At the LDA level, Br6C18 in Fdd2, #43 (at 1.5 GPa) shows a volume of 16.6 Å³ per atom. As measured, Br6C18 (Fdd2) at ambient pressure has a volume of 19.28 Å³/atom (150 K, diffraction).
According to TPSSh, AgAlCd2S4 in I-42m, #121 has a volume of 23.6 Å³ per atom.
According to r²SCAN, Ca2FeO3Cl in P4/nmm has a volume of 14.4 Å³ per atom. In the lab, it shows a volume of 14.44 Å³/atom (diffraction).
According to TM, CoCu in Pmma, #51 has a volume of 11.0 Å³ per atom.
At the PET-OMat-S (machine-learned potential) level, Cr3Ir in Pm-3n, #223 shows a volume of 12.6 Å³ per atom. Experimentally, it has a volume of 12.85 Å³/atom (diffraction).
According to AM05, Al3GaLa2Pd4 in P-4m2, #115 has a volume of 19.2 Å³ per atom.
At the r²SCAN level, Sc3VRu4 in R-3m (-1.5% biaxial strain in the (0001) plane) shows a volume of 15.3 Å³ per atom.
At the GGA-PBEsol level, AuS3Ta in Cmcm, #63 shows a volume of 17.9 Å³ per atom.
At the r²SCAN level, kesterite copper zinc tin selenide in I-4, #82 (-1% uniaxial strain along [100]) shows a volume of 23.1 Å³ per atom. When unstrained Cu2ZnSnSe4 (I-42m) is measured, the volume is 22.93 Å³/atom (diffraction).
At the PET-MAD-S 1.6 (machine-learned potential) level, MgLi2SiS2Se2 in P1 shows a volume of 21.6 Å³ per atom.
At the r²SCAN level, Cd3Pb2SeTe4 in I4mm, #107 (at 1.5 GPa) shows a volume of 29.1 Å³ per atom.
According to GGA-PBEsol, Cu2Se4Tl2Zr in C2/m, #12 (+0.5% biaxial strain in the (001) plane) has a volume of 22.6 Å³ per atom.
At the PET-MAD-S 1.6 (machine-learned potential) level, Al12CuNi in R-3, #148 (-1.5% uniaxial strain along [11-20]) shows a volume of 14.8 Å³ per atom.
According to HSE, HfZr5GaSb2 in Amm2 (-3% biaxial strain in the (001) plane) has a volume of 20.9 Å³ per atom.
At the r²SCAN level, In2Ga3As3Sb2 in R3m (+1.5% uniaxial strain along [0001]) shows a volume of 27.8 Å³ per atom.
According to r²SCAN, Zr2HfCu3 in P4/mmm has a volume of 17.1 Å³ per atom.